According to GGA-PBEsol, an isolated sheet of Sn2Ge2P2IBr (both in-plane lattice constants changed by -1.5%) has an electron effective mass of 0.23 electron masses.
At the rev-vdW-DF2 level, tetragonal cadmium iron oxide (CdFeO2) (space group P4/mmm, #123) shows a lowest optical phonon at the zone centre (negative if imaginary) of 98.22 cm⁻¹.
At the DFT-LDA level, trigonal TiWCN (space group P3m1, #156) (uniaxially strained by -3% along [0001], zero transverse strain) shows a magnetic moment of 0.0 μB per atom.
According to PBE+U, orthorhombic gadolinium palladium nickel boride (Gd3Pd2Ni11B2) (space group Cmmm, #65) has a volume of 14 Å³ per atom.
At the GGA-PBE level, tetragonal Fe-Pt-Ni compound FePt2Ni9 (space group P4/mmm, #123) (+2% (110) biaxial strain) shows a magnetic moment of 0.8 μB per atom.
According to GGA-PBEsol, monoclinic yttrium scandium aluminum nitride (YSc2Al3N6) (space group C2/m, #12) (+1% (001) biaxial strain) has an electron effective mass of 0.36 electron masses.
According to PBE+D3(BJ), rhombohedral LiAsNF (space group R3m, #160) has a volume of 12 Å³ per atom.
At the rev-vdW-DF2 level, HfNbTi2O8 (space group Pmmm) (at 4 GPa) shows a volume of 11 Å³ per atom.
At the MACE-MPA-0 (machine-learned potential) level, rutile NiF2 (space group P42/mnm, #136) (+1.6% (001) biaxial strain) shows a volume of 12 Å³ per atom. Experimentally, unstrained NiF2 (P42/mnm) has a volume of 11.12 Å³/atom (diffraction).
According to MACE-MPA-0 (machine-learned potential), orthorhombic Ru-Cu-Ga compound RuCuGa4 (space group Pmmm, #47) has a shear modulus (Hill average) of 39.51 GPa and a Young's modulus (Hill average) of 103.7 GPa.
At the GGA-PBE level, orthorhombic cesium gold selenide (CsAuSe) (space group Cmcm, #63) shows a volume of 40 Å³ per atom. In the lab, CsAuSe (Cmcm) shows a volume of 35.34 Å³/atom (diffraction).
At the GGA-PBE level, tetragonal ScPb2SbO6 (space group P4/mmm, #123) shows a formation energy of -1.8 eV per atom.
According to revPBE, trigonal indium aluminum nitride (InAlN2) (space group P3m1, #156) (+1.5% (0001) biaxial strain) has an electron effective mass of 0.14 electron masses.
According to GGA-PBEsol, hexagonal indium phosphide (InP) (space group P-6m2, #187) has a density of states within about 0.2 eV of the Fermi level of 0.494 states/eV per atom, a mean Fermi velocity of 8.514 10⁵ m/s and an energy relative to the wurtzite structure of 348.6 meV/atom.
At the HSE06@PBE level, rhombohedral Ag3SbO3 (space group R3c, #161) shows a computed smallest direct gap of 3.023 eV.
According to GGA-PBE, tetragonal strontium lead titanium oxide (SrPbTi2O6) (space group I4mm, #107) (remark: doubtful: it includes the strain energy of another functional's geometry) has a formation energy of -2.7 eV per atom.